Simulation summary

1. Be3CdO4 in No. 6, ε_biax = +1.5% in the (001) plane: CHGNet 0.3.0 (machine-learned potential) cell volume per atom 9.9 Å³/atom
2. CaMnFeBi2 in No. 119: PET-OMat-S (machine-learned potential) cell volume per atom 23.6 Å³/atom
3. β-Ge3N4 in No. 176: r²SCAN+rVV10 cell volume per atom 12.3 Å³/atom
4. GeSnSSe in No. 123: DFT (PBE) cell volume per atom 24.1 Å³/atom
5. B2 NiMn: DFT (PBEsol) cell volume per atom 11.8 Å³/atom [measured: volume 13.23 Å³/atom (diffraction)]
6. PbGa5P4 in R3m: SevenNet-0 (machine-learned potential) cell volume per atom 22.7 Å³/atom
7. Na2SeO in No. 187, P = 5 GPa: DFT (PBE) cell volume per atom 17.2 Å³/atom
8. Ta2O5 in No. 65, +1.5% uniaxial strain parallel to [100]: PET-OMAD-S (machine-learned potential) cell volume per atom 13.9 Å³/atom [measured: unstrained Ta2O5 (Pmmm): volume 12.73 Å³/atom (diffraction)]